DFT results

hybrid DFT (HSE06) predicts that Ge6Si5Zr (P3m1) has a theoretical Eg of 0.50 eV.
DFT-PBE predicts that GeSiV (F222) has a theoretical Eg of 0.00 eV.
GFN1-xTB (tight binding) gives ordered CuCl0.75Br0.25 (P3m1) a theoretical Eg of 1.81 eV.
DFT-PBEsol gives AuNaSe (P4/nmm) (in the unit cell of NaAgSe) a theoretical Eg of 0.00 eV.
DFT (r2SCAN) predicts that AgAl3Cu2 (Fmm2) (under biaxial strain of -0.8% in the (001) plane) has a theoretical Eg of 0.00 eV.
DFT (LDA) gives a sheet of SbScSeTe2 (uniaxially strained by +1% along a shortest lattice vector, transverse dimensions unchanged) (remark: doubtful: the k-points may have missed a band edge, or a crossing of bands) a theoretical Eg of 0.73 eV.
HSE06@PBE gives MgO3Zn2 (Imm2) (uniaxial [010] strain of +2%) a theoretical Eg of 3.12 eV. Measurements on MgO3Zn2 (alloy, P63mc) find a band gap of 3.99 eV (film, optical transmission).
GLLB-SC gives ordered Cd0.5Zn0.5Se0.5Te0.5 (P3m1) (under biaxial strain of -1.5% in the (10-10) plane) a theoretical Eg of 1.35 eV.
GW (G0W0@PBE) gives Mo2Se3Te (P3m1) (-3% biaxial strain in the (0001) plane, other dimensions held) (remark: doubtful) a theoretical Eg of 0.22 eV. Experiment gives Mo2Se3Te (alloy, P63/mmc) an optical gap of 1.42 eV (1 layer, photoluminescence peak).
HSE06@PBE gives Sr2HfSnO6 (P4/mmm) a theoretical Eg of 4.47 eV.
revPBE gives ordered NiGa0.5Al1.5 (Pmmm) (P = 3 GPa) a theoretical Eg of 0.00 eV.
PBE0@PBE gives Au2S4W (P-42m) (uniaxial [110] strain of +3%) a theoretical Eg of 1.94 eV.